Formula; Space group; Case; Functional; Remark; Result; expt.
NaLiCr2O4; P-1; neutral Cr vacancy, 32-atom cell, from the pure elements; DFT (PBE); -; formation enthalpy 3.58 eV; -
beryllium cadmium tin phosphide BeCdSn2P4; I-4; -; PET-MAD-S 1.6 (machine-learned potential); -; "transverse elastic wave velocity in the polycrystal 2.909 km/s; Debye temperature (elastic) 340.9 K"; -
rhombohedral antimony selenide; -; nanosheet, layer number N = 1; r2SCAN+D3(BJ); -; IP 5.57 eV; Sb2Se3 (orthorhombic, Pbnm setting, Pnma): ionisation energy = 5.13 eV ((100) face, XPS valence band edge and secondary electron cut-off)
beta-gallium oxide (100) surface; C2/m; 18.2 Å thick layer; RPBE; -; IP 6.92 eV; -
wurtzite tin carbide (10-10) surface; -; H-capped slab of thickness 6.1 Å; PW91; -; EA 2.11 eV; -
B2CSe; -; sheet; DFT (PBEsol); doubtful; EA 3.86 eV; -
V6SiAs; Pm-3; -; DFT (r2SCAN); -; unit-cell edge length a 4.698 Å; -
alpha-quartz beryllium fluoride (0001) surface; P3_121; 8.7 Å thick layer; DFT (r2SCAN); -; IP 10.17 eV; -
zircon-type yttrium orthovanadate; -; Cd on the Y site, 25% Cd substitution; DFT (PBEsol); -; "unit-cell edge length a 7.118 Å; lattice parameter c 6.266 Å; mean distance between the dopant and its 8 nearest neighbours 2.412 Å; ΔV/V (per-atom volumes) 0.634 %"; -
zirconium tin sulfide ZrSnS4; Imma; (110) face, 10.2 Å thick layer; HSE06@PBE; -; calculated electronic band gap 2.04 eV; -
cesium tin bromide; R-3m; -; SevenNet-0 (machine-learned potential); -; volume 41.0 Å³ per atom; -
ferroelectric lithium tantalate (11-20) surface; R3c; 10.3 Å thick layer; DFT (PBEsol); -; EA 3.33 eV; -
palladium (110) surface; -; 11.0 Å thick layer; DFT (PBEsol); -; surface energy 1.97 J m⁻²; Pd (fcc, Fm-3m): mean surface energy = 2.1 J/m²
Ni-Au-Sn compound Ni2AuSn; Fm-3m; -; DFT (PBEsol); -; "D(E) averaged from about 0.2 eV below to about 0.2 eV above EF 0.522 states/eV per atom; avg. Fermi velocity vF 6.739 10⁵ m/s; Hill shear modulus 30.63 GPa; modulus of elasticity (Hill average) 86.78 GPa; elastic modulus C11 181.5 GPa; elastic modulus C12 169.3 GPa"; -
Al3PAs2; Imm2; Ge substituting for P, 1 in 5; DFT-LDA; -; "calculated largest gap near EF 1.046 eV; calculated ε(lowest unoccupied) − ε(highest occupied) 0.000 eV"; -
ZrAsP; Pmc2_1; -; DFT (PBEsol); -; E_f -0.98 eV atom⁻¹; -
SnSi2Ge3; P3m1; -; MACE-MPA-0 (machine-learned potential); -; lowest Γ-point phonon frequency excluding acoustic modes (imaginary reported as negative) 55.92 cm^-1; -
PbSiCTe; R3m; nanosheet, layer number N = 1; RPBE; doubtful: it includes the strain energy of another functional's geometry; E_f 0.52 eV atom⁻¹; -
zinc-blende ZnS (110) surface; -; 5.8 Å thick layer; PBEsol+D3; -; calculated smallest valence-to-conduction band gap at the same k-point 2.770 eV; bulk ZnS (sphalerite, F-43m): band gap = 3.6 eV (at Γ)
B20 CoSi; P213; (001) surface, 6.6 Å film; PET-OMAD-S+D3(BJ) (machine-learned potential); -; surface energy 3.09 J m⁻²; -
3R-indium monoselenide; -; nanosheet, number of layers: 2; DFT-LDA; -; calculated smallest valence-to-conduction band gap at the same k-point 1.082 eV; bulk InSe (rhombohedral, R3m): smallest direct gap = 1.35 eV
ordered Ge0.125Si0.875; C2/m; -; DFT (PBEsol); -; "unit-cell edge length a 25.35 Å; unit-cell edge length b 3.869 Å; lattice parameter c 6.695 Å"; -
ScGaAlInO6; R3; -; DFT (PBE); -; "volumetric mass density 4.937 g/cm³; mean nearest-neighbour distance 1.988 Å; unit-cell edge length a 5.170 Å; lattice parameter c 15.37 Å; average bond length from Al to its 6 closest atoms 1.956 Å; average bond length from In to its 6 closest atoms 2.211 Å"; -
silver tungsten oxide Ag4WO4; I4/mmm; -; DFT (PBE); -; calculated smallest valence-to-conduction band gap at the same k-point 0.957 eV; -
TiWN; P3m1; -; DFT (PBE); -; D(E) averaged from about 0.4 eV below to about 0.4 eV above EF 0.459 states/eV per atom; -
CaC2-type barium peroxide (001) surface; -; 13.7 Å thick layer; DFT (PBEsol); -; IP 4.41 eV; -
Fe-Co compound Fe3Co2; I4/mmm; -; PET-OMat-S (machine-learned potential); -; volume 11.5 Å³ per atom; -
ordered Ge0.5Si0.5O2; P2_1/c; -; vdW-DF-cx; -; calculated electronic band gap 3.10 eV; -
titanium tungsten molybdenum carbide TiWMoC2; R3m; neutral interstitial H atom, supercell of 35 atoms; DFT (PBEsol); -; D(E) averaged from about 0.4 eV below to about 0.4 eV above EF 0.549 states/eV per atom; -
Ni-Sn compound Ni3Sn4; C2/m; (001) face, 10.0 Å thick layer; PET-OMat-S (machine-learned potential); -; surface energy 0.84 J m⁻²; -
ordered Si0.5Ge1.5COS; P1; -; DFT (PBE); -; E_f -0.33 eV atom⁻¹; -
ordered Ta0.5Nb0.5N (11-20) surface; P-6m2; 4.4 Å thick layer; DFT (r2SCAN); -; vacuum work function 4.10 eV; -